First-principles data

At the vdW-DF3-opt2 level, D-type erbium(III) sulfide shows a ΔEf of -2.2 eV/atom.

According to revPBE+D3, cesium antimony bromide (Cs3Sb2Br9) (P-3m1, no. 164) has a ΔEf of -1.2 eV/atom.

At the r²SCAN+D4 level, B2 CoHf shows a ΔEf of -0.4 eV/atom. Experimentally, it has a formation enthalpy of -95 kJ/mol (experimental value quoted from Guo and Kleppa).

According to revPBE, orthorhombic As2BaZn2 has a ΔEf of -0.7 eV/atom.

At the revTPSS level, chromium(III) fluoride (CrF3) (R-3c, no. 167) shows a ΔEf of -2.6 eV/atom. When it is measured, the formation enthalpy is -1110 kJ/mol (298 K).

At the HSE06+D3 level, cubic sodium chlorate shows a ΔEf of -0.7 eV/atom. As measured, it has a formation enthalpy of -0.75819 eV/atom (298 K).

At the PBE0 level, 3C-SiC (F-43m) shows a ΔEf of -0.3 eV/atom. Experimentally, it has a formation enthalpy of -62.7 kJ/mol, or -0.325 eV/atom (3C, 298 K).

According to rev-vdW-DF2, zinc selenite (ZnSeO3) (Pbca, no. 61) has a ΔEf of -1.2 eV/atom. Measurements on ZnSeO3 (phase not stated) find a formation enthalpy of -155.9 kcal/mol (298 K).

According to PET-OMATPES (a learned potential that was trained on r²SCAN), at its own relaxed structure and not DFT's, iron oxychloride (FeOCl) (Pmmn, no. 59) has a ΔEf of -1.3 eV/atom. In the lab, it shows a formation enthalpy of -407.1 kJ/mol (298 K).

According to LAK, α-calcium silicon nitride has a ΔEf of -1.3 eV/atom.

According to DFT-PBE, Cs2CuNbSe4 (Fddd, no. 70) has a ΔEf of -1.0 eV/atom.

At the revTPSS level, tetragonal CsPb2Br5 (I4/mcm) shows a ΔEf of -1.2 eV/atom.

At the optB88-vdW level, celestite (strontium sulfate) shows a ΔEf of -2.4 eV/atom. Experimentally, it has a formation enthalpy of -345.3 kcal/mol (celestite, 298 K).

At the r²SCAN+rVV10 level, clathrate-I Au3Ba4Ge20 shows a ΔEf of -0.4 eV/atom.

At the rVV10 level, ferric selenite (Fe2(SeO3)3) (P63/m, no. 176) shows a ΔEf of -1.0 eV/atom. Experimentally, Fe2(SeO3)3 (phase not stated) has a formation enthalpy of -1706.2 kJ/mol, or -1.2631 eV/atom (298 K).

According to PBE0, Ag2Sc (I4/mmm, no. 139) has a ΔEf of -0.3 eV/atom.